Simulation summary

* Sm4Cr3P6 (R-3m): DFT-PBE volume 23.1 Å³/atom
* InGaAlP3 (No. 8): DFT-PBEsol volume 21.8 Å³/atom
* AlAsO4 (No. 82): PET-OMat-S+D3(BJ) (machine-learned potential) volume 16.1 Å³/atom; vs lab value: AlAsO4 (P3121): volume 13.66 Å³/atom (diffraction)
* CoAl5 (No. 167): DFT-PBEsol volume 14.3 Å³/atom